First-principles data

Compound  Symmetry  Case  observed  Functional  Remark  Result
TiHfCN  P4/mmm  -  -  optB88-vdW  -  B$_{0}$ 260 GPa
Ca$_{2}$TiTaO$_{6}$  P4/mmm  -  -  PBEsol  -  DOS near E$_{F}$ (about ±0.2 eV) 0.201 states/eV per atom
ZnGeN$_{2}$  P3m1  -  ZnGeN2 (Pna21): volume 11.40 Å³/atom (diffraction)  revPBE  -  average volume per atom 12.4 Å^3/atom
LaYO$_{3}$  P3m1  +1% biaxial strain in the (0001) plane  -  PET-MAD-S 1.6 (machine-learned potential)  -  strain energy 2.251 meV atom⁻¹; average of the two in-plane principal stresses (tension taken as positive) 2.355 GPa
cubic ZrO$_{2}$  -  -  Young's modulus 200 GPa (cubic, ceramic, 293 K), C11 410 GPa (cubic, single crystal), C12 110 GPa (cubic, single crystal); ZrO2 (monoclinic, P21/c): shear modulus 97 GPa (polycrystal, extrapolated to zero porosity)  PBEsol  -  reciprocal of the direction-averaged inverse hole effective mass 0.698 m₀; G$_{H}$ 110.3 GPa; modulus of elasticity (Hill average) 289.1 GPa; elastic stiffness coefficient c$_{11}$ 548.9 GPa; elastic stiffness coefficient c$_{12}$ 107.2 GPa
cubic PbTiO$_{3}$  Pm$\bar{3}$m  at 8 GPa  -  HSEsol  -  calculated minimum direct band gap 2.660 eV
4H-SiC  P6$_{3}$mc  +2% uniaxial strain along [11-20], other dimensions held  -  PBEsol  -  mean nearest-neighbour (NN) spacing 1.895 Å; shortest Si nearest-neighbour distance 1.894 Å; maximum distance from Si to its first-shell neighbors 1.908 Å
double perovskite Cs$_{2}$CuBiCl$_{6}$  -  -  -  HSE06  -  calculated minimum direct band gap 3.128 eV
PdCuNiSn  F-43m  at 7.5 GPa  -  SCAN  -  DOS near E$_{F}$ (about ±0.2 eV) 0.456 states/eV per atom; ⟨v$_{F}$⟩ 7.655 10⁵ m/s
ordered InAl$_{0.5}$Ga$_{0.5}$O$_{3}$  R3  -  -  SCAN  doubtful: it includes the strain energy of another functional's geometry  enthalpy of formation -2.22 eV per atom
HfGeO$_{4}$  I$\bar{4}$m2  -  -  MACE-MPA-0 (machine-learned potential)  -  G$_{H}$ 62.72 GPa; modulus of elasticity (Hill average) 167.3 GPa; elastic stiffness coefficient c$_{11}$ 279.1 GPa; elastic stiffness coefficient c$_{12}$ 93.25 GPa; elastic stiffness coefficient c$_{13}$ 128.4 GPa; elastic stiffness coefficient c$_{33}$ 254.1 GPa
MnNiCr$_{2}$O$_{6}$  R3  -  -  PBE+U  -  lattice parameter a 5.064 Å; c-axis lattice parameter 13.65 Å
YScGaN$_{3}$  P3m1  -3.6% biaxial strain in the (0001) plane, other dimensions held  -  HSE06  -  calculated energy gap 1.67 eV
TiV2NbS8  Pm  -  -  PBEsol  -  average volume per atom 18.1 Å^3/atom
NaCuO  I4/mmm  -  -  r²SCAN  -  calculated energy gap 1.58 eV
BP  R$\bar{3}$m  -  -  LDA  -  reciprocal of the direction-averaged inverse hole effective mass 0.266 m₀